Computed values

formula, space group, system, functional, remark, result, expt.
cubic gallium(III) phosphide, -, -, PBEsol, -, bulk modulus B 85 GPa, "bulk modulus = 87.4 GPa (zincblende, EXAFS)"
molybdenum phosphide, "I41md, no. 109", -, PBEsol, -, C13 167.6 GPa; C33 326.5 GPa; C44 111.8 GPa; ν_VRH 0.284; aggregate compressional wave velocity VP 7.345 km/s; aggregate shear-wave velocity VS 4.036 km/s, -
α-GeTe, R3m, -, PBEsol, -, orientationally averaged effective hole mass (harmonic average) 0.127 m₀; G_VRH 33.11 GPa; aggregate Young's modulus Y (VRH) 79.46 GPa; C11 106.0 GPa; C12 18.34 GPa, "hole mass = 0.3 m_e (2e+20 carriers per cm³, density-of-states), shear modulus = 20 GPa (resonant ultrasound spectroscopy at room temperature), Young's modulus = 50.9 GPa (resonant ultrasound spectroscopy at room temperature)"
AgIr, "P4/mmm, no. 123", -, PBEsol, doubtful: the cell and its end members may not have kept one structure, mixing energy relative to Ir and Ag in the Fm-3m structure 575.0 meV per atom, -
CsRbO6Br2, "R3m, no. 160", -, PBEsol, -, aggregate shear-wave velocity VS 1.619 km/s; Debye temperature (elastic) 201.2 K, -
hexagonal close-packed lutetium, -, +1% uniaxial deformation along [0001], PBE, -, "average DOS within approximately ±0.2 eV of the Fermi level 1.742 states/eV per atom; avg. Fermi velocity vF 2.962 10⁵ m/s; elastic strain energy 0.904 meV per atom; uniaxial stress (+ tensile, − compressive) 0.824 GPa", -
ScInAl2N4, "P4mm, no. 99", -, PBEsol, -, C33 347.2 GPa; C44 162.0 GPa; ν_VRH 0.223; aggregate compressional wave velocity VP 8.526 km/s; aggregate shear-wave velocity VS 5.090 km/s; Debye temperature (elastic) 770.8 K, -
Hf2TiC2N, P-3m1, -, r2SCAN, -, lowest optical phonon frequency at Γ (imaginary shown as negative) 101.9 cm^-1, -
Ti2AlB, P63/mmc, -, PBE, -, average DOS within approximately ±0.2 eV of the Fermi level 0.681 states/eV per atom, -
AuPd2AgSn2, P-3m1, -, PBEsol, -, average DOS within approximately ±0.2 eV of the Fermi level 0.280 states/eV per atom; G_VRH 25.21 GPa; aggregate Young's modulus Y (VRH) 71.12 GPa; C11 182.7 GPa; C12 130.0 GPa; C13 90.42 GPa, -
rock-salt RbF, Fm-3m, at 2 GPa, rSCAN, -, mean atomic volume 21.0 Å³/atom, RbF (Fm-3m) at ambient pressure: volume = 22.43 Å³/atom (diffraction)
GaBP2, "P3m1, no. 156", (0001)-plane biaxial strain: +1.2%, HSE06@PBE, -, calculated Eg 1.15 eV, -